Crystal; Space group; System; Theory; Remark; Result; expt.
ordered Sc₀.₂₅In₀.₂₅Al₀.₅N; #156; (11-20) biaxial strain, ε∥ = -2.25%, ε⊥ = 0; PET-MAD-S 1.6 (machine-learned potential); -; "energy relative to the unstrained cell 16.40 meV/atom; mean in-plane stress, positive in tension -9.674 GPa"; -
AlB₅N₆; #155; biaxially strained by +1% in the (0001) plane; GFN1-xTB (tight binding); doubtful; hole mass (harmonic mean over directions) 1.424 m_e; -
Hf₃V₂Se₈Te₂; #156; uniaxial strain ε = +0.75% along [1-100]; PBE+D3(BJ); -; net magnetic moment 0.2 μB/atom; -
Nb₂VCN₂; #164; -; PBE; -; "density of states within about 0.2 eV of the Fermi level 0.654 states/eV per atom; spin polarisation near the Fermi level 25.25 %; largest spin moment on one atom 0.734 μB; Drude plasma energy (mean over directions) 6.305 eV; Drude plasma energy (in the basal plane) 6.340 eV; Drude plasma energy (along c) 6.233 eV"; -
rutile TiO₂; #136; shear strain of +4.5% between the [001] and [100] directions; PBEsol; doubtful; mean electron effective mass 0.81 m_e; unstrained TiO2 (anatase, I41/amd): electron mass 1 m_e (smallest effective mass, slightly oxygen-deficient)
HfZrTi2N2; P21; -2.4% biaxial strain in the (010) plane; PBE; -; "density of states within about 0.4 eV of the Fermi level 0.523 states/eV per atom; energy relative to the unstrained cell 12.10 meV/atom; mean in-plane stress, positive in tension -5.273 GPa"; -
MnFeAs; #129; uniaxial strain ε = +1.5% along [110]; PBE; -; volume 14 Å³/atom; unstrained MnFeAs (P4/nmm): volume 14.00 Å³/atom (diffraction)
rock salt ScN; -; uniaxial strain ε = -1.2% along [110]; PET-MAD-S 1.6 (machine-learned potential); -; "energy relative to the unstrained cell 2.168 meV/atom; uniaxial stress, positive in tension -5.083 GPa"; -
rock salt SnAs; #225; -; PBE; -; "density of states within about 0.2 eV of the Fermi level 0.337 states/eV per atom; mean Fermi velocity 14.24 10⁵ m/s"; -
tetragonal BaTiO3; P4mm; +1% biaxial strain in the (001) plane; rigid-ion Morse (force field); doubtful; "energy relative to the unstrained cell 1.630 meV/atom; mean in-plane stress, positive in tension 2.030 GPa"; -
MoHfS₄; #187; -; rVV10; -; lowest optical phonon at the zone centre (negative if imaginary) 22.00 cm⁻¹; -
ordered W₀.₅Mo₀.₅S₂; #187; biaxially strained by -1% in the (0001) plane; GFN1-xTB (tight binding); doubtful: it relaxed to a cell whose proportions differ from the given one's by over 8%; calculated band gap 1.1 eV; unstrained W0.5Mo0.5S2 (alloy, P63/mmc): band gap 1.4 eV (photoluminescence at ambient conditions)
CoCu; #59; -; PBEsol; doubtful; mean Fermi velocity 3.040 10⁵ m/s; -
Sn2Ge5Si; P3m1; -1.6% biaxial strain in the (0001) plane; PBEsol; doubtful; energy relative to the unstrained cell 6.440 meV/atom; -
CoPtGeSi; #99; -; LAK; -; volume 14 Å³/atom; -
Hf₂ZrCN₂; #156; -; PET-OMAD-S (machine-learned potential); without LO-TO splitting; highest zone-center phonon frequency 624 cm-1; -
TiNbCN; #123; -; PET-MAD-S 1.6 (machine-learned potential); without LO-TO splitting; highest zone-center phonon frequency 541 cm-1; -
ordered Cd₀.₅Mg₀.₅S₀.₅Se₀.₅; #156; biaxially strained by +1.5% in the (11-20) plane; LDA; -; calculated smallest direct gap 1.014 eV; -
ordered Sn₀.₂Ge₀.₈Te; #8; uniaxial strain ε = -1.2% along [100]; PBEsol; doubtful; volume 27 Å³/atom; -
SnGeSiN₄; #6; biaxially strained by -1% in the (001) plane; HSE06@PBE; -; calculated smallest direct gap 2.900 eV; -
Bi-I; -; (0001) biaxial strain, ε∥ = -1.5%, ε⊥ = 0; vdW-DF; without LO-TO splitting; highest zone-center phonon frequency 115 cm-1; unstrained Bi (rhombohedral, R-3m): highest zone-centre phonon 90 cm⁻¹ (single crystal, 300 K, Raman scattering)
beta-Co; -; AFM stacking of FM (001) layers; PBEsol; -; "density 9.947 g/cm³; mean distance to the nearest neighbour 2.405 Å"; Co (β, fcc (A1), Fm-3m): density 8.7 g/cm³ (291 K)
ordered W₀.₅Mo₀.₅N; #164; -; PBE; -; "lattice constant a 2.854 Å; lattice constant c 5.749 Å; density 12.60 g/cm³; mean distance to the nearest neighbour 2.183 Å; shortest distance from Mo to its first shell of neighbours 2.193 Å; longest distance from Mo to its first shell of neighbours 2.193 Å"; -
zinc-blende GaN; F-43m; -; GFN1-xTB (tight binding); -; "Vickers hardness (empirical estimate) 8.220 GPa; longitudinal speed of sound in a polycrystal 5.616 km/s; transverse speed of sound in a polycrystal 3.180 km/s; elastic Debye temperature 448.7 K"; "Knoop hardness 1830 kgf/mm² (zincblende); GaN (P63mc): longitudinal speed of sound 7.799 km/s (single crystal, average of measured single-crystal elastic constants), transverse speed of sound 4.44 km/s (from the single-crystal elastic constants), Debye temperature 600 K (298 K)"